LaYNb2O8 in C2, neutral Nb vacancy (site 2 of 2), cell size N_atoms = 24; r2SCAN; net spin moment of the cell 1 μB; largest spin moment on one atom 0.304 μB
In6P3As2Sb in P-4m2; WC; calculated gap between filled and empty levels 0.000 eV
MgZnO2 in R-3m, (11-20) slab, film thickness 9.0 Å; PBEsol; mean distance to the nearest neighbour 2.039 Å; distance between the film's outermost nuclei 7.441 Å; shortest distance between two atoms 1.997 Å
W3MoSi8 in Immm, (010) slab, film thickness 3.9 Å; PBE; density of states within about 0.2 eV of the Fermi level 1.090 states/eV per atom
Ag3Sb in Pmmn, Pb substituting for Ag (site 1 of 2), 4.17% Pb; PBEsol; lattice constant a 4.850 Å; lattice constant b 6.024 Å; lattice constant c 5.239 Å; mean distance from the doped site to its 12 nearest neighbours 3.121 Å; change in volume per atom 2.734 %
TiGeO4 in Cmmm, (010) slab, film thickness 9.8 Å; BLYP (remark: doubtful: it includes the strain energy of another functional's geometry); surface energy 0.88 J/m2
cubic BaMoO3, neutral Ba vacancy, cell size N_atoms = 40; PBEsol; density of states within about 0.4 eV of the Fermi level 0.356 states/eV per atom
trigonal BaSi2; PET-OMAD-S (machine-learned potential); volume 24.6 Å³/atom [experimental value: volume = 25.20 Å³/atom (diffraction)]
AlInO3 in R3c, (11-20) slab, film thickness 5.2 Å; WC; ionization potential 6.40 eV
Ti, (111) film, about 14 Å thick, with Ta for the outermost Ti; LDA; density of states within about 0.2 eV of the Fermi level 1.679 states/eV per atom
MgCuSn in F-43m, Al substituting for Mg, 1 in 8; LDA; density of states within about 0.4 eV of the Fermi level 0.312 states/eV per atom
Ba2YScSe5 in Cmc21; PBEsol; volume 28.4 Å³/atom
Li4SeS in P4/mmm; SCAN; energy of mixing from Li2S and Li2Se in the Fm-3m structure 6.729 meV/atom
Ga2AuBi3 in P6/mmm; PBEsol; density of states within about 0.2 eV of the Fermi level 0.483 states/eV per atom
NbAs2 in C2/m, (100) surface, 16.4 Å film; HSE06; work function 4.72 eV
InGaO3 in R-3, (0001) slab, film thickness 18.8 Å; PBEsol; ionization potential 6.24 eV
TaRuN in P4/nmm, neutral Ta vacancy, 24-site supercell, all Δμ = 0 relative to the elemental phases; PET-OMat-S (machine-learned potential); formation energy 1.57 eV
GeSn3O8 in Immm; PBE; highest zone-centre vibration of the computed cell 740.5 cm⁻¹
β-GaSe; revPBE+D3 (remark: doubtful: it includes the strain energy of another functional's geometry); formation energy -0.64 eV/atom [experimental value: GaSe (phase not stated): formation enthalpy = -146.4 kJ/mol (298 K)]
beta-ZrNCl, O-for-Cl substitution, substituted fraction x = 1/8; MACE-MPA-0+D3(BJ) (machine-learned potential); substitution energy -0.47 eV
wurtzite GeC in P63mc; PET-OMat-S (machine-learned potential); volume 12.2 Å³/atom
ZnWO4 in P2/c, (001) slab, film thickness 7.5 Å; PBE; ionization potential 7.56 eV
epsilon-GaTe in P-6m2; HSE06; calculated smallest direct gap 1.074 eV [experimental value: GaTe (P63/mmc): smallest direct gap = 1.45 eV (film, optical transmission)]
CSi4 in C2/m, neutral Si vacancy (site 2 of 4), cell size N_atoms = 30; GFN1-xTB (tight binding); density of states within about 0.4 eV of the Fermi level 0.118 states/eV per atom
K2S in Fm-3m, (111) slab, film thickness 17.0 Å; TPSS (remark: doubtful: it includes the strain energy of another functional's geometry); surface energy 0.15 J/m2
oP10-FeB4, (010) slab, film thickness 10.6 Å; PET-OMat-S (machine-learned potential); surface energy 3.78 J/m2
AlInCO in P3m1; PBEsol; volume 14.1 Å³/atom
AlNi, film with its surfaces parallel to the (110) planes, ca. 10 Å thick, outermost aluminum exchanged for tungsten; PBE (remark: doubtful); density of states within about 0.2 eV of the Fermi level 0.846 states/eV per atom; largest spin moment on one atom 0.352 μB
ZrTi3O8 in Cm; PBEsol; lattice constant a 10.57 Å; lattice constant b 3.838 Å; lattice constant c 7.649 Å; density 4.158 g/cm³; mean distance to the nearest neighbour 1.930 Å; β of the conventional cell 110.9 °
SrNiO2 in Cmcm; PBEsol; lattice constant a 3.655 Å; lattice constant b 16.09 Å; lattice constant c 3.701 Å [experimental value: a = 3.581, b = 16.362, c = 3.915 Å (diffraction, on the paper's own axes)]
LuIn3 in Pm-3m, (111) surface, 10.4 Å film; revPBE+D3(BJ) (remark: doubtful); density of states within about 0.2 eV of the Fermi level 0.475 states/eV per atom
GaAlO3 in R3c, (11-20) surface, 9.9 Å film; PBE; surface energy 1.56 J/m2